Computed values

| Formula | Symmetry | System | Theory | Remark | Theoretical bandgap energy [eV] | observed |
|---|---|---|---|---|---|---|
| zinc-blende GaAs | F-43m | -1% biaxial strain in the (110) plane | DFT-PBE | - | 0.2 | unstrained GaAs (zincblende, F-43m): band gap 1.42 eV (298 K) |
| TiNbN2 | P2/m | +1.6% biaxial strain in the (001) plane, other dimensions held | DFT (LDA) | - | 0.0 | - |
| rhombohedral Al₂MgS₂Se₂ | R-3m | -0.8% biaxial strain in the (0001) plane | hybrid DFT (HSE06) | - | 3.3 | - |
| orthorhombic GeSc₂SeTe₃ | Imm2 | - | WC | doubtful: the gap is so narrow that the bands may be crossed or inverted | 0.1 | - |
| antiperovskite Ca3SnO | Pm-3m | +0.75% uniaxial strain along [001] | WC | - | 0.0 | - |
| monoclinic Ti₂LaSbO₆ | Cm | - | DFT (r2SCAN) | - | 0.0 | - |
| orthorhombic GeAs₂S₂Te₂ | Imm2 | - | hybrid DFT (HSE06) | - | 0.0 | - |
| hexagonal FeSc₆Te₂ | P-62m | - | DFT (r2SCAN) | - | 0.0 | band gap 0 eV (a metal, no gap) |
| Fe2SbTe | P-6m2 | +0.8% uniaxial strain along [0001] | DFT-PBEsol | - | 0.0 | - |
| tetragonal Zr₂HfSr₃O₉ | P4/mmm | - | PBEsol+U | - | 3.3 | - |
| CuZnO2 | P3m1 | +2.25% shear strain between [1-100] and [0001] | DFT-PBEsol | - | 0.0 | - |
| trigonal Sn₂TiSSe₅ | P3m1 | +1.5% uniaxial strain along [11-20] | PBE+D3(BJ) | - | 0.0 | - |
| monoclinic ordered Sn₀.₁₂₅Ge₀.₈₇₅S | Cm | - | PBE0@PBE | - | 2.5 | - |
| TiWCP | R3m | - | RPBE | - | 0.0 | - |
| cubic lithium fluoride | Pm-3m | - | GW (G₀W₀@PBE) | - | 12.0 | LiF (Fm-3m): band gap 14.2 eV (bulk) |
| orthorhombic Al₄B₄N₇P | Pmm2 | - | HSE06@PBE | - | 2.5 | - |